Within r²SCAN fit to orders, Ba3Zr2Os2O12 [Pn-3m, cubic] (transition: Néel) is found to have a Weiss constant from a fit to ordered spin states of -746 K.
Ba2CrRuO6 [P63mc] was studied in r²SCAN+U, where its enthalpy of formation equals -2.46 eV/atom.
Within DFT (PBE), NaCuMnS2 [P3m1, trigonal] is found to have a largest site-resolved magnetic moment of 3.77 μB, a μ_0M_s of 0.00 T and an E(lowest non-FM order) − E(FM) of -195 meV per magnetic atom.
dilithium metasilicate (Li2SiO3) [Cmc21, orthorhombic] was studied in r²SCANh, where its computed smallest direct band-gap energy Eg,dir equals 7.35 eV, its calculated density equals 2.57 g/cm³ and its formation energy ΔEcp relative to the most competing phases equals -41 meV/atom. Experiment gives it a density of 2.52 g/cm³ (298 K).
bismuth fluoride (BiF3) [P63/m, hexagonal] was studied in DFT (r2SCAN), where its enthalpy of formation equals -2.59 eV/atom. In experiments on BiF3 (phase not stated), the formation enthalpy is -910.8 kJ/mol (298 K).
Within DFT (r2SCAN), Gd2Ru6Zn11 [R-3m] is found to have a magnetization M of 0.59 Bohr magnetons per atom.
PrOI [P4/nmm] was studied in optB86b-vdW, where its enthalpy of formation equals -2.78 eV/atom.
Within DFT (PBEsol), lanthanum orthotantalate (LaTaO4) [Cmc21, orthorhombic] is found to have a magnetization M of 0.00 Bohr magnetons per atom.
BaZnGe [P63/mmc, hexagonal] was studied in DFT (PBE), where its volume per atom equals 28.2 Å3/atom. As measured, it has a volume of 27.68 Å³/atom (diffraction).
Be2AlNbN4 [I-4, tetragonal] was studied in a learned potential, on a structure that the potential relaxed and DFT didn't, where its V_MLIP (MLIP-relaxed geometry, not DFT-relaxed) equals 9.78 Å3/atom, its MLFF formation energy E_form of the MLFF-optimised structure without DFT re-optimisation equals -1.084 eV/atom and its ML-potential decomposition energy (negative if stable, structure relaxed by the potential and not by DFT) equals 164 meV/atom.
Ba2SnSb4 [P-4m2, tetragonal] was studied in DFT (PBE), where its enthalpy of formation equals -0.56 eV/atom.
Within DFT (r2SCAN), LiMnAs [P4/nmm, tetragonal] is found to have a volume per atom of 18.2 Å3/atom. As measured, LiMnAs (P4/nmm) has a volume of 18.72 Å³/atom (diffraction).